Li2BaMg2Ge2 (R-3m) / r²SCAN / mean atomic volume 22.8 Å3/atom [expt.: volume = 22.88 Å³/atom (298 K, diffraction)]
NiSc<sub>2</sub>Mg<sub>2</sub> (I4/mmm), +1% (001) biaxial strain / rSCAN / density of states N(E) averaged over approximately E<sub>F</sub> ± 0.2 eV 0.497 states/eV per atom
SnZrSe<sub>4</sub> (P-1) / vdW-DF-cx / density of states N(E) averaged over approximately E<sub>F</sub> ± 0.4 eV 0.304 states/eV per atom
Ti<sub>4</sub>CSb<sub>2</sub>N (P-3m1) / PET-OMAD-S (machine-learned potential) / K<sub>0</sub> 150 GPa